Calculated properties

crystal  space group  system  measured  theory  remark  result
W<sub>4</sub>S<sub>5</sub>Se<sub>3</sub>  P3m1  Nb substitutional on W (site 4 of 4), 1 out of 12  -  PBE+D3(BJ)  -  cell parameter a 3.212 angstrom; c 24.60 angstrom; mean dopant-site bond length (CN = 6) 2.497 angstrom; relative change in mean atomic volume 0.295 %
TaVP2  Imm2  -  -  DFT (PBE)  without LO-TO splitting  highest optical phonon frequency at Γ 399 cm⁻¹
InVO<sub>3</sub>  R32  F substitutional on O (2-fold site), x_F = 4.17%  -  DFT (r2SCAN)  -  N(E) within ~0.4 eV of E<sub>F</sub> 0.210 states/eV per atom; spin polarisation of the electronic states near the Fermi level 98.57 %; net spin magnetic moment per cell 17 Bohr magnetons; maximum local spin moment 1.663 Bohr magnetons
hcp zirconium(10-10) slab  -  thickness t = 13.8 Å  Zr (P63/mmc): work function 4.05 eV (thermionic)  DFT (PBE)  -  vacuum work function 3.8 eV
GaNbSi2  P21  (001) surface, 5.0 Å film  -  DFT (PBEsol)  -  γ<sub>surf</sub> 1.1 J/m^2
NiCu  Pm-3m  Ge substitutional on Cu, x_Ge = 6.25%  -  LDA (VWN)  -  N(E) within ~0.4 eV of E<sub>F</sub> 0.803 states/eV per atom
Ta<sub>6</sub>NbC<sub>7</sub>  Immm  Hf substitutional on Ta (site 3 of 3), x_Hf = 8.33%  -  rev-vdW-DF2  -  N(E) within ~0.4 eV of E<sub>F</sub> 0.316 states/eV per atom
tetragonal molybdenum dioxide  -  -  -  DFT (PBE)  -  N(E) within ~0.2 eV of E<sub>F</sub> 0.392 states/eV per atom; spin polarisation of the electronic states near the Fermi level 38.65 %; maximum local spin moment 1.606 Bohr magnetons
Sn5Ge11  Pmm2  neutral Sn vacancy (site 1 of 3), 32-atom cell  -  DFT (PBEsol)  -  average displacement of first-nearest-neighbor atoms away from the defect site -0.496 angstrom; maximum host-atom displacement 0.589 angstrom
stannic oxide (SnO<sub>2</sub>)  P3<sub>2</sub>21  (0001) surface plane, thickness t = 10.6 Å  SnO2 (P42/mnm): ionisation energy 7.9 eV  HSE06@PBE  -  ionization potential 8.9 eV
Li2GeO3  Cmc21  F substituting for O (4-fold site), 1 in 18  undoped Li2GeO3 (Cmc21): optical gap 6.0 eV  PW91  -  theoretical widest gap in the density of states around E<sub>F</sub> 1.984 eV; theoretical ε(lowest unoccupied) − ε(highest occupied) 0.440 eV
rock-salt PbTe  Fm-3m  -  shear modulus 21.1 GPa (rock salt, ultrasonic sound velocity), Young's modulus 58 GPa, C11 107.2 GPa (single crystal, 298 K, adiabatic), C12 7.64 GPa (single crystal, 303.2 K), C44 13.22 GPa (altaite, 298 K), Poisson's ratio 0.256 (isotropic average of measured elastic constants)  SevenNet-l3i5 (machine-learned potential)  -  shear modulus (VRH average) 21.39 GPa; Young's modulus E in the Hill approximation 54.31 GPa; elastic constant C<sub>11</sub> 99.42 GPa; elastic constant C<sub>12</sub> 9.11 GPa; elastic constant C<sub>44</sub> 12.30 GPa; ν<sub>H</sub> 0.269
ZrTa2Si6  C222  (001) surface, 6.7 Å film  -  DFT (PBE)  -  γ<sub>surf</sub> 2.3 J/m^2
Ga<sub>2</sub>Al<sub>2</sub>N<sub>3</sub>As  P3m1  Mg substitutional on Al (next to 4 N), 1 out of 8  -  DFT (PBE)  -  substitution energy -0.4 eV
bcc Fe  Im-3m  (001) surface, 7.1 Å film  -  DFT (PBE)  -  N(E) within ~0.2 eV of E<sub>F</sub> 1.095 states/eV per atom; spin polarisation of the electronic states near the Fermi level -42.45 %; maximum local spin moment 2.924 Bohr magnetons
WC-type vanadium mononitride(11-20) slab  -  thickness t = 4.1 Å  -  PET-OMat-S (machine-learned potential)  -  γ<sub>surf</sub> 3.1 J/m^2
AuCu<sub>2</sub>Sn  Ama2  -  -  SevenNet-l3i5 (machine-learned potential)  doubtful: it relaxed to a cell whose proportions differ from the given one's by over 8%  volume 17 Å3/atom
SnGeTe<sub>2</sub>  Pm  -  -  vdW-DF  doubtful: it includes the strain energy of another functional's geometry  GeTe–SnTe mixing energy (R3m endmembers as reference) 4.576 meV/atom
Al4GeO8  C2/m  -  -  DFT (r2SCAN)  -  reciprocal of the direction-averaged inverse hole effective mass 4.481 mₑ
FeCo3  C2/c  (001) surface, 6.1 Å film  -  AM05  -  N(E) within ~0.2 eV of E<sub>F</sub> 1.015 states/eV per atom; spin polarisation of the electronic states near the Fermi level -48.04 %; maximum local spin moment 2.697 Bohr magnetons
C15 HfZn2  Fd-3m  Nb substituting for Hf, 1 in 8  -  DFT (r2SCAN)  -  cell parameter a 7.257 angstrom; mean dopant-site bond length (CN = 16) 3.019 angstrom; relative change in mean atomic volume -1.057 %
LiAuO  I4/mmm  Pb substituting for Li, 25% Pb  -  DFT (PBE)  -  c 4.674 angstrom; mean dopant-site bond length (CN = 4) 2.632 angstrom; relative change in mean atomic volume 16.15 %
SnSSe  P2/m  -  -  r2SCAN+D3(BJ)  -  cell parameter a 6.118 angstrom; b lattice parameter 3.744 angstrom; c 6.471 angstrom
Si2CGe  R3m  (11-20) surface, 3.5 Å film  -  WC  doubtful: it includes the strain energy of another functional's geometry  γ<sub>surf</sub> 0.7 J/m^2
β-V2O5  P21/m  sheet, 1 layer  bulk V2O5 (Pmmn): smallest direct gap 2.3 eV (powder, diffuse reflectance)  PBE+D3(BJ)  -  theoretical min. direct gap 1.775 eV
aluminum arsenide (AlAs)  -  -  band gap 2.2 eV (298 K)  hybrid DFT (HSE06)  -  theoretical VBM–CBM gap 2.3 eV
NaLi<sub>2</sub>Sc<sub>3</sub>N<sub>3</sub>Cl<sub>3</sub>(0 1 0) slab  Cm  thickness t = 5.0 Å  -  HSEsol  -  EA 2.4 eV
Pd<sub>4</sub>Ni<sub>2</sub>Si<sub>3</sub>(0 1 0) slab  Amm2  thickness t = 15.9 Å  -  DFT (PBE)  -  N(E) within ~0.2 eV of E<sub>F</sub> 0.276 states/eV per atom
Pd<sub>2</sub>BC<sub>2</sub>(1 1 0) slab  I4/mmm  thickness t = 6.1 Å  -  DFT (PBE)  -  N(E) within ~0.2 eV of E<sub>F</sub> 0.476 states/eV per atom
VSSe  P6<sub>3</sub>mc  sheet, layer count 1  -  DFT-LDA  doubtful  N(E) within ~0.2 eV of E<sub>F</sub> 0.886 states/eV per atom
GeSi<sub>7</sub>  P-43m  -  -  HSE06@PBE  -  theoretical widest gap in the density of states around E<sub>F</sub> 0.960 eV; theoretical ε(lowest unoccupied) − ε(highest occupied) 0.960 eV
Sn2SeTe  R-3m  neutral Te vacancy, 28-atom cell  -  DFT (PBEsol)  doubtful  net spin magnetic moment per cell 0.202 Bohr magnetons; maximum local spin moment 0.009 Bohr magnetons